Computed values

Compound; Space group; System; lab value; Functional; Result
orthorhombic FeErO3; Pnma; -; density = 8.069 g/cm³ (single crystal, X-ray density, X-ray diffraction); r2SCAN+U; "density 8.14 g/cc; energy relative to competing phases -16 meV per atom"
InNb2C MAX phase; P6_3/mmc; -; -; DFT (r2SCAN); bulk modulus K 170 GPa
tetragonal SiO2; I-42d; -; SiO2 (P3121): volume = 12.62 Å³/atom (diffraction); DFT (PBE); volume 14.6 A^3/atom
MgNi2Sb; Fm-3m; compare: mixture; -; LDA against the same mixture; energy above the competing phase assemblage in the local-density approximation 68 meV per atom